Compound, Space group, Theory, Result, experiment
tetragonal SiS2, No. 137, r²SCAN+rVV10, conduction-band effective mass 0.41 m0, -
cubic LiTiRuGe, No. 216, PBEsol with the coupling to phonons, Sommerfeld coefficient 26.68 mJ/(mol K²), -
monoclinic Na2Cr2O7, No. 12, B3LYP, computed direct band gap 4.38 eV; density 2.57 g/cm³, Na2Cr2O7 (P-1): density = 2.52 g/cm³ (286 K)
monoclinic SrBeAsP, No. 11, DFT-r2SCAN, formation energy -0.8 eV per atom, -
orthorhombic HfSnTe4, No. 31, DFT-HSE06, computed band-gap energy 0.8 eV, -
tetragonal BaHfN2, No. 129, DFT-HSE06, computed band-gap energy 2.2 eV, "band gap = 2.17 eV (polycrystal, optical absorption edge)"
orthorhombic Li2Si6O13, No. 39, DFT-r2SCAN, optical permittivity ε_opt 2.33, -
hexagonal LaZn3N3, No. 176, DFT-HSE06, computed direct band gap 1.73 eV; density 6.02 g/cm³; energy relative to the most stable decomposition products 1 meV/atom, -